Computed values

We ran PET-MAD-S 1.6+D3(BJ) (machine-learned potential) on Bi4SSeTe4 in No. 8 and found that its volume per atom is 32.2 Å³ per atom.
We ran DFT (r2SCAN) on BiVCl6 in No. 148 (under uniaxial strain of -2% in the [0001] direction) and found that its volume per atom is 24.9 Å³ per atom.
When LiNaTa2O6 in Amm2 is calculated with DFT (r2SCAN), the volume per atom is 12.3 Å³ per atom.
We ran OFR2 on Al3BP3Sb in No. 38 and found that its volume per atom is 19.9 Å³ per atom.
When PoBiBr in P3m1 (+1% uniaxial strain along [11-20]) is calculated with HSE06+D3, the volume per atom is 36.1 Å³ per atom.
When Cd2SiO4 in No. 55 is calculated with DFT-PBEsol, the volume per atom is 10.8 Å³ per atom.
We ran PET-OMAD-S (machine-learned potential) on NaCu2LaP2 in P-3m1 and found that its volume per atom is 18.6 Å³ per atom.
We ran DFT (r2SCAN) on CuMnO2 in No. 2 (under uniaxial strain of +2% in the [100] direction) and found that its volume per atom is 11.6 Å³ per atom. When unstrained CuMnO2 (C2/m) is measured, the volume is 11.38 Å³/atom (diffraction).
When SrIrIn in No. 62 is calculated with hybrid DFT (HSE06), the volume per atom is 23.7 Å³ per atom.
We ran DFT-PBEsol on In4NSb3 in No. 160 (under an applied pressure of 1.5 GPa) and found that its volume per atom is 28.6 Å³ per atom.
We ran PET-OMat-S (machine-learned potential) on TiMoAs2 in No. 26 (under uniaxial strain of +1% in the [001] direction) and found that its volume per atom is 16.9 Å³ per atom.
When In3Ga4AlAs8 in No. 6 (biaxially strained by +2% in the (010) plane) is calculated with DFT (r2SCAN), the volume per atom is 25.6 Å³ per atom.
We ran PET-OMat-S (machine-learned potential) on NaAlTe2 in I-42d (remark: doubtful: it relaxed to a cell whose proportions differ from the given one's by over 8%) and found that its volume per atom is 35.0 Å³ per atom.
When Tl2PbZn2S4 in C2/m is calculated with hybrid DFT (HSE06), the volume per atom is 25.6 Å³ per atom.
When Ca3SiO5 in No. 140 is calculated with DFT (r2SCAN), the volume per atom is 12.2 Å³ per atom. As measured, Ca3SiO5 (Cm) has a volume of 13.36 Å³/atom (diffraction).
When ZnSiO3 in R32 (-1% biaxial strain in the (0001) plane) is calculated with DFT (r2SCAN), the volume per atom is 8.7 Å³ per atom. Experiment gives unstrained ZnSiO3 (C2/c) a volume of 11.05 Å³/atom (diffraction).
When Rh3Ru5 in P2/m (at 6 GPa) is calculated with DFT (r2SCAN), the volume per atom is 13.4 Å³ per atom.
When YbPt in No. 221 (biaxially strained by +2.4% in the (111) plane) is calculated with r2SCAN+rVV10, the volume per atom is 19.6 Å³ per atom. As measured, unstrained YbPt (Pnma) has a volume of 20.63 Å³/atom (diffraction).
We ran PET-OMat-S (machine-learned potential) on Y2SnTe4 in Cm (at 2 GPa) and found that its volume per atom is 33.4 Å³ per atom.
We ran rVV10 on C2H8IN in No. 12 (under an applied pressure of 3 GPa) and found that its volume per atom is 9.5 Å³ per atom.
When Ca2GeSe4 in No. 65 is calculated with SevenNet-l3i5 (machine-learned potential), the volume per atom is 28.2 Å³ per atom.
When MoCo6Ti5 in Cmmm is calculated with r2SCAN+rVV10, the volume per atom is 13.2 Å³ per atom.
We ran DFT-PBEsol on Hf2CoCu3Al2 in No. 156 (under uniaxial strain of +0.8% in the [11-20] direction) and found that its volume per atom is 14.6 Å³ per atom.
We ran DFT-PBEsol on wurtz-stannite MgCu2SiS4 and found that its volume per atom is 18.3 Å³ per atom. In the lab, it shows a volume of 18.83 Å³/atom (293 K, diffraction).
We ran rVV10 on C6Al2Cl10N2S4 in No. 2 (under an applied pressure of 1 GPa) and found that its volume per atom is 20.5 Å³ per atom. As measured, C6Al2Cl10N2S4 (P-1) at ambient pressure has a volume of 22.63 Å³/atom (293 K, diffraction).
We ran DFT-PBEsol on Cd3PdGa3Sn2 in No. 189 and found that its volume per atom is 20.8 Å³ per atom.
When Sc3HfCo4 in No. 47 (biaxially strained by +1.5% in the (001) plane) is calculated with MACE-MPA-0 (machine-learned potential), the volume per atom is 15.6 Å³ per atom.
We ran DFT (r2SCAN) on Fe5Co2Pt in No. 160 (biaxially strained by +4.5% in the (0001) plane) and found that its volume per atom is 13.0 Å³ per atom.
When BaRu2Ga5 in No. 71 is calculated with DFT-PBEsol, the volume per atom is 19.1 Å³ per atom.
When C8H4N2S2 in P21/c (at 3 GPa) is calculated with r2SCAN+D4, the volume per atom is 10.1 Å³ per atom. Experimentally, C8H4N2S2 (P21/c) at ambient pressure has a volume of 11.69 Å³/atom (153 K, diffraction).
When C26H16Se2 in No. 13 is calculated with r2SCAN+D4, the volume per atom is 10.8 Å³ per atom.
We ran DFT (r2SCAN) on In3Ga4Sb4As3 in R3m (+1.2% biaxial strain in the (0001) plane) and found that its volume per atom is 29.4 Å³ per atom.